Calculated properties

- Bi2Se3 (space group C2/m): r2SCAN+rVV10 effective hole mass along a direction tilted 15° from the normal to the a–b plane 0.61 m0, hole effective mass at 15° from the a axis 0.74 m0, b-axis hole effective mass 0.83 m0; vs experiment: Bi2Se3 (R-3m): hole mass 0.24 m_e (in the basal plane, magneto-transport)
- Ag₃Cl₂CoF₆ (space group P1̄): r2SCAN+U effective mass of holes in a direction inclined at 20° to [101] 1.9 m0, m_h* (12° from b) 3.0 m0, effective mass of holes in a direction inclined at 11° to [101̄] 7.3 m0